DFT results

Task: estimate the DFT-r2SCAN result for ZrGdO4 [P21/c].
Answer: volume 13 Å³ per atom

Task: estimate the r²SCAN+rVV10 result for rock-salt lead selenide [Fm-3m].
Answer: volume 29 Å³ per atom
Measurements on it find a volume of 28.67 Å³/atom (298 K, diffraction).

Task: estimate the DFT-r2SCAN result for TaYN [Pmmn] (ISPIN = 1).
Answer: volume 16 Å³ per atom

Task: estimate the DFT-r2SCAN result for ordered Fe2AlGe0.5Si0.5 [P1].
Answer: volume 12 Å³ per atom

Task: estimate the r²SCAN+rVV10 result for Nb2RuO7 [P63/mmc].
Answer: volume 10 Å³ per atom

Q: What does DFT-r2SCAN give for CaH2 (calcium hydride) [Fm-3m]?
A: The volume is 13 Å³ per atom.
In experiments on CaH2 (Pnma), the volume is 12.23 Å³/atom (293 K, diffraction).

Q: What does DFT-r2SCAN give for MgGeN2 (magnesium germanium nitride) [R-3m]?
A: The volume is 9 Å³ per atom.

Task: estimate the DFT-r2SCAN result for NbCu2O3 [P2/c].
Answer: volume 12 Å³ per atom

Q: What does DFT-r2SCAN give for LaYB8 [P42/mnm]?
A: The volume is 11 Å³ per atom.

Task: estimate the r²SCAN+rVV10 result for TaAgSb2S6 [P21/c].
Answer: volume 22 Å³ per atom

Task: estimate the r²SCAN+rVV10 result for V2BaOTe2 [P4/mmm].
Answer: volume 23 Å³ per atom

Q: What does DFT-r2SCAN give for Ga6CoLa2 [Fm-3m]?
A: The volume is 19 Å³ per atom.

Task: estimate the r²SCAN+rVV10 result for GeSeS [P-4].
Answer: volume 25 Å³ per atom

Q: What does DFT-r2SCAN give for HfBa3O5 [Aem2]?
A: The volume is 18 Å³ per atom.

Q: What does DFT-r2SCAN give for MoMgBaO5 [P212121]?
A: The volume is 15 Å³ per atom.

Q: What does DFT-r2SCAN give for ScTm3S6 [F222]?
A: The volume is 24 Å³ per atom.

Task: estimate the r²SCAN+rVV10 result for TiGaBiS5 [P21/c].
Answer: volume 22 Å³ per atom

Q: What does DFT-r2SCAN give for CaMnTiN3 [C2/m]?
A: The volume is 12 Å³ per atom.

Task: estimate the r²SCAN+U+rVV10 result for ReFeF7 [P-1].
Answer: volume 13 Å³ per atom

Q: What does r²SCAN+U give for Rh2Fe3CoO9 [P63/mcm]?
A: The volume is 11 Å³ per atom.

Q: What does r²SCAN+U give for TiPdCoO6 [P2/c]?
A: The volume is 10 Å³ per atom.

Q: What does DFT-r2SCAN give for Mn2Nb3Ge [I41/amd]?
A: The volume is 16 Å³ per atom.

Q: What does DFT-r2SCAN give for GaGe2Sb [R3m]?
A: The volume is 26 Å³ per atom.

Task: estimate the DFT-r2SCAN result for Co6BeSi12 [C2/m].
Answer: volume 12 Å³ per atom

Q: What does r²SCAN+rVV10 give for ZrMoO5 [P-1]?
A: The volume is 12 Å³ per atom.

Task: estimate the r²SCAN+rVV10 result for W2S5 [Amm2].
Answer: volume 20 Å³ per atom

Q: What does DFT-r2SCAN give for ScPrSiO5 [P-1]?
A: The volume is 13 Å³ per atom.

Q: What does r²SCAN+rVV10 give for Bi3InMnSc [P3m1]?
A: The volume is 27 Å³ per atom.

Task: estimate the DFT-r2SCAN result for Al2AgMn [P4/mmm].
Answer: volume 15 Å³ per atom

Q: What does DFT-r2SCAN give for Mn2Sc3Si3 [Cmcm]?
A: The volume is 17 Å³ per atom.

Q: What does DFT-r2SCAN give for Ti2Hf5B2 [Cmc21]?
A: The volume is 17 Å³ per atom.

Q: What does r²SCAN+rVV10 give for AgInO5As [P21/c]?
A: The volume is 15 Å³ per atom.